{"compound": "Cd4SiS6", "space_group": "Cc", "method": "r2SCANh", "heat of formation [eV/atom]": -0.84}
{"compound": "Sn5Pb4Cs4", "space_group": "I4mm", "method": "DFT-PBE", "heat of formation [eV/atom]": -0.23}
{"compound": "cubic barium metatitanate", "space_group": "Pm-3m", "method": "DFT-HSE06", "heat of formation [eV/atom]": -3.22, "measured": "BaTiO3 (P4mm): formation enthalpy = -1660 kJ/mol (298 K, Barin's thermochemical tables)"}
{"compound": "CuEuTeF", "space_group": "P4/nmm", "method": "DFT-r2SCAN", "heat of formation [eV/atom]": -2.06}
{"compound": "TiRb2TeS2", "space_group": "C2/m", "method": "HSEsol", "heat of formation [eV/atom]": -1.34}
{"compound": "Au4Al", "space_group": "I4/m", "method": "DFT-PBE", "heat of formation [eV/atom]": -0.20}
{"compound": "Cu2LiAs2", "space_group": "C2/m", "system": "NSP calculation", "method": "r2SCAN+rVV10", "heat of formation [eV/atom]": -0.24}
{"compound": "Mo2NiO7", "space_group": "R-3", "method": "r2SCAN+U", "heat of formation [eV/atom]": -1.78}
{"compound": "AlInMgF6", "space_group": "F-43m", "method": "DFT-r2SCAN", "heat of formation [eV/atom]": -3.32}
{"compound": "V2K9P4F5", "space_group": "Cm", "method": "DFT-r2SCAN", "heat of formation [eV/atom]": -1.74}
{"compound": "LiBi2O3(IO3)", "space_group": "R3", "method": "r2SCAN+rVV10", "heat of formation [eV/atom]": -1.08}
{"compound": "Pd6Fe2Na", "space_group": "C2/m", "method": "DFT-r2SCAN", "heat of formation [eV/atom]": -0.09}
{"compound": "Be2Ni2CoHf", "space_group": "Cmmm", "method": "DFT-r2SCAN", "heat of formation [eV/atom]": -0.39}
{"compound": "Pd6Si2B", "space_group": "P-62m", "method": "DFT-r2SCAN", "heat of formation [eV/atom]": -0.49}
{"compound": "FeNiBi2O6", "space_group": "Pc", "method": "r2SCAN+U", "heat of formation [eV/atom]": -1.32}
{"compound": "ScLaSe3", "space_group": "Pnma", "method": "DFT-PBE", "heat of formation [eV/atom]": -1.89}
{"compound": "GdNiO3", "space_group": "Pnma", "method": "DFT-r2SCAN", "heat of formation [eV/atom]": -2.46}
{"compound": "YCl3", "space_group": "C2/m", "method": "DFT-PBE", "heat of formation [eV/atom]": -2.36, "measured": "formation enthalpy = -982 kJ/mol (298 K)"}
{"compound": "CaCs4Cl6", "space_group": "R-3c", "method": "r2SCAN+rVV10", "heat of formation [eV/atom]": -2.49}
{"compound": "SnAuRb2", "space_group": "Cmcm", "method": "DFT-r2SCAN", "heat of formation [eV/atom]": -0.22}
{"compound": "Nb2Mg5Se4Cl8", "space_group": "P-3m1", "method": "r2SCAN+rVV10", "heat of formation [eV/atom]": -1.78}
{"compound": "Ca4Ag4Cd", "space_group": "I4/mmm", "method": "DFT-r2SCAN", "heat of formation [eV/atom]": -0.29}
{"compound": "Ni5Sb", "space_group": "P-62m", "method": "DFT-r2SCAN", "heat of formation [eV/atom]": -0.03}
{"compound": "Pb3Pd9Li8", "space_group": "R-3m", "method": "DFT-r2SCAN", "heat of formation [eV/atom]": -0.38}
{"compound": "K3Ac2Ta3O12", "space_group": "R3", "method": "DFT-HSE06", "heat of formation [eV/atom]": -2.87}
{"compound": "Co2RbO4", "space_group": "I-4", "method": "DFT-HSE06", "heat of formation [eV/atom]": -1.21}
{"compound": "CuPt6Mn", "space_group": "Fm-3m", "method": "DFT-r2SCAN", "heat of formation [eV/atom]": -0.31}
{"compound": "CoFeO5As", "space_group": "C2/c", "method": "DFT-r2SCAN", "heat of formation [eV/atom]": -1.41}
{"compound": "pyrite-type platinic oxide", "method": "DFT-r2SCAN", "heat of formation [eV/atom]": -0.57, "measured": "PtO2 (phase not stated): formation enthalpy = -133.98 kJ/mol (298 K)"}
{"compound": "Al2ZnLu2Eu", "space_group": "I4/mmm", "method": "DFT-PBE", "heat of formation [eV/atom]": -0.34}
{"compound": "AgNaRb2Te2", "space_group": "Pccm", "method": "DFT-PBE", "heat of formation [eV/atom]": -0.81}
{"compound": "MnNbBr6", "space_group": "P312", "method": "r2SCAN+U+rVV10", "heat of formation [eV/atom]": -1.09}